With DFT-PBEsol, we obtain for Ni2RuCuAl2 (P-4m2) (at 5 GPa) a lattice parameter a of 4.063 Å, a lattice parameter c of 5.187 Å, a ρ$_{calc}$ of 6.514 g cm⁻³, an average nearest-neighbour interatomic distance of 2.366 Å, a shortest Ni–X distance (X in the first shell) of 2.378 Å and a longest center-to-vertex distance in the Ni coordination polyhedron of 2.878 Å. Calculations on monoclinic Ge$_{3}$SiO$_{8}$ (P2/m) with GW (G0W0@PBE) yield a theoretical minimum direct band gap of 4.629 eV. When TiCaO3 (Pnma) is measured, the formation enthalpy is -1661 kJ/mol, or -3.442 eV/atom (298 K, Kubaschewski's thermochemical tables). Calculations on tetragonal TiCaO$_{3}$ (P4mm) with DFT-PBEsol yield a ΔE$_{f}$ of -3.20 eV/atom. With DFT (r2SCAN), we obtain for Ge8S3Se2Te3 (C2/m) a lattice parameter a of 26.83 Å, a lattice parameter b of 4.018 Å, a lattice parameter c of 7.066 Å, a ρ$_{calc}$ of 5.340 g cm⁻³, an average nearest-neighbour interatomic distance of 2.635 Å and a ∠(a, c) of the conventional cell of 95.96 deg.